First-principles data

## K2Te in P63/mmc
PET-OMat-S (machine-learned potential) results
V/N: 39.0 Å³/atom
expt.: K2Te (Fm-3m): volume 45.15 Å³/atom (diffraction)

## zincblende CdS
PET-OMAD-S (machine-learned potential) results
V/N: 24.7 Å³/atom
expt.: volume 24.81 Å³/atom (diffraction)

## AlInPAs in Pmm2, orthorhombic
PET-MAD-S 1.6 (machine-learned potential) results
V/N: 24.2 Å³/atom

## Co2PtZrSi4 in Pm, monoclinic, at p = 8 GPa
PBEsol results
V/N: 13.0 Å³/atom

## NbTa3Se16I2 in F222, orthorhombic, uniaxial [001] strain of +1%
PET-OMat-S+D3(BJ) (machine-learned potential) results
V/N: 25.5 Å³/atom

## AlInNSb in P3m1, trigonal
PBE+D4 results
V/N: 21.6 Å³/atom

## TiHfC2 in P4/mmm, tetragonal
PBEsol results
V/N: 11.2 Å³/atom

## PdFe3 in Pm-3m, cubic
EAM (force field) results
remark: not the ground state
V/N: 12.7 Å³/atom

## Zn3SeTe2 in P3m1, trigonal
PBE+D3(BJ) results
V/N: 26.7 Å³/atom

## Al3PAs2 in P3m1
PBEsol results
V/N: 22.1 Å³/atom

## β-Sn3N4 in P63/m, -1.5% uniaxial strain along [0001]
CHGNet 0.3.0+D3(BJ) (machine-learned potential) results
V/N: 17.0 Å³/atom

## TaZr4C5 in I4/mmm, tetragonal, uniaxial [100] strain of +1.6%
SevenNet-0 (machine-learned potential) results
V/N: 12.8 Å³/atom

## PdCo2Fe in P4/mmm, tetragonal
PET-OMat-S (machine-learned potential) results
V/N: 12.3 Å³/atom

## Ru
MACE-MPA-0 (machine-learned potential) results
V/N: 13.9 Å³/atom
expt.: volume 13.55 Å³/atom (diffraction)

## Sn2GeSi in P2_1/m, monoclinic
PBEsol results
V/N: 27.7 Å³/atom

## TiZrN2 in R-3m, rhombohedral
LDA results
V/N: 10.4 Å³/atom